When NiS2 (vaesite, Pa-3) is measured, the density is 4.435 g/cm³ (298 K, X-ray cell volume). When NiS2 (nickel disulfide) (space group No. 14) is calculated with r2SCAN+rVV10, the lattice constant a is 3.915 Å, the lattice constant b is 5.227 Å, the lattice constant c is 5.320 Å, the density is 4.128 g/cm³, the mean distance to the nearest neighbour is 2.134 Å and the β of the conventional cell is 114.8 °.
In the lab, GeS2 (P42/nmc) shows a = 3.469, c = 10.975 Å (powder, Rietveld refinement). We ran rVV10 on GeS2 (germanium disulfide) (space group No. 137) and found that its lattice constant a is 3.542 Å and its lattice constant c is 10.87 Å.